1. ZrGeO₄ in I4₁/a: rigid-ion Morse (force field) mean atomic volume 10.5 Å^3/atom; vs observed: volume 10.41 Å³/atom (diffraction)
2. PtPdAgZn in Pmmm: HSE mean atomic volume 15.3 Å^3/atom